Calculated properties

Crystal & Space group & Theory & Mean atomic volume [A^3/atom] & expt. \\
\hline
CaPd$_{3}$O$_{4}$ & Pm$\bar{3}$n, No. 223 & r2SCAN meta-GGA & 11.9 & volume 11.86 Å³/atom (diffraction) \\
WMnSrBaO6 & F-43m & r2SCAN+U & 13.5 & - \\
Ba$_{2}$Ca$_{2}$P$_{2}$O & I4/mmm, No. 139 & r2SCAN+rVV10 & 25.4 & - \\
Ca3SiO4Br2 & P-1 & r2SCAN meta-GGA & 17.9 & - \\
Sc$_{3}$As$_{2}$ & Pnma, No. 62 & r2SCAN meta-GGA & 20.5 & volume 20.49 Å³/atom (diffraction) \\
ScVO4 & Cmcm & r2SCAN meta-GGA & 13.0 & ScVO4 (I41/amd): volume 11.72 Å³/atom (diffraction) \\
OsPS & P21/c & r2SCAN meta-GGA & 15.2 & - \\
Cs4CdSb2Cl12 & R-3m & r2SCAN+rVV10 & 31.4 & - \\
La3MnGa5O14 & P321 & r2SCAN+U & 12.9 & - \\
La$_{2}$ScTiO$_{6}$ & P2$_{1}$/c, No. 14 & r2SCAN+U & 13.0 & - \\
CuZnCr$_{4}$Se$_{8}$ & F$\bar{4}$3m, No. 216 & r2SCAN meta-GGA & 20.4 & - \\
AgSeF$_{6}$ & Fm$\bar{3}$m, No. 225 & r2SCAN meta-GGA & 17.8 & - \\
KZn4Sb3O12 & R3 & r2SCAN meta-GGA & 12.5 & volume 12.44 Å³/atom (293 K, diffraction) \\
Ba$_{2}$Ni(PO$_{4}$)$_{2}$ & P2$_{1}$/c, No. 14 & r2SCAN+U & 14.6 & volume 14.42 Å³/atom (diffraction) \\
CaO$_{3}$ & Aea2, No. 41 & r2SCAN meta-GGA & 12.1 & - \\
MgCdS$_{2}$ & P$\bar{4}$m2, No. 115 & r2SCAN meta-GGA & 24.0 & - \\
Al$_{3}$O$_{3}$N & Pnma, No. 62 & r2SCAN meta-GGA & 9.1 & - \\
USb$_{2}$O$_{6}$ & C2/m, No. 12 & r2SCAN+rVV10 & 14.7 & volume 14.96 Å³/atom (diffraction) \\
V2Si4O11 & P-1 & r2SCAN+U & 11.5 & - \\
B2 YbIn & - & r2SCAN meta-GGA & 26.8 & volume 28.05 Å³/atom (diffraction) \\
BaTa$_{2}$O$_{3}$(PO$_{4}$)$_{2}$ & R$\bar{3}$m, No. 166 & r2SCAN meta-GGA & 14.7 & - \\
orthorhombic LiMgN & - & r2SCAN meta-GGA & 10.3 & - \\
Cs$_{2}$SrP$_{2}$O$_{7}$ & C2/c, No. 15 & r2SCAN meta-GGA & 17.4 & volume 17.33 Å³/atom (diffraction) \\
FeV$_{2}$O$_{6}$ & C2/c, No. 15 & r2SCAN+U & 13.6 & - \\
La$_{2}$Te$_{4}$O$_{11}$ & C2/c, No. 15 & r2SCAN meta-GGA & 16.1 & volume 15.78 Å³/atom (diffraction) \\
InCr$_{3}$VTe$_{8}$ & R3m, No. 160 & r2SCAN+rVV10 & 28.0 & - \\
In$_{2}$WO$_{6}$ & P4$_{2}$/mnm, No. 136 & r2SCAN meta-GGA & 12.3 & - \\
Lu2MgSe4 & Fd-3m & r2SCAN+rVV10 & 26.5 & - \\
BaGa$_{2}$O$_{4}$ & Cmc2$_{1}$, No. 36 & r2SCAN meta-GGA & 15.3 & - \\
alpha-cristobalite GeO$_{2}$ & - & r2SCAN meta-GGA & 14.7 & GeO2 (P42/mnm): volume 9.21 Å³/atom (diffraction) \\
Cd4ZnTe5 & R3m & r2SCAN+rVV10 & 33.3 & - \\
BiScO$_{4}$ & P2/c, No. 13 & r2SCAN meta-GGA & 12.6 & - \\